First-principles data

Within MS2, PbReS2Se2 in P3m1, No. 156 is found to have an average DOS within approximately ±0.2 eV of the Fermi level of 0.742 states/eV per atom.
Within MACE-MPA-0 (machine-learned potential), Li2TaNbO6 in R-3, No. 148 (+1.2% biaxial strain in the (0001) plane) is found to have a V/N of 11 Å^3/atom.
Experimentally, unstrained BaFe2As2 (I4/mmm) has a volume of 20.43 Å³/atom (293 K, diffraction). Within PBE, tetragonal Ba-122 (-1.6% uniaxial strain along [001]) is found to have a V/N of 20 Å^3/atom.
Experimentally, PbNb0.5Fe0.5O3 (alloy, rhombohedral perovskite, R3m) at ambient pressure has a density of 8.47 g/cm³ (ceramic, 298 K, X-ray density, X-ray diffraction). Pb2FeNbO6 in Fm-3m, No. 225 (at 5 GPa) was studied in PBEsol, where its lattice parameter a equals 7.869 Å, its ρ equals 8.984 g/cm3, its avg. NN distance r_NN equals 2.128 Å and its ⟨d⟩ from the Nb site to its 6 NNs equals 1.963 Å.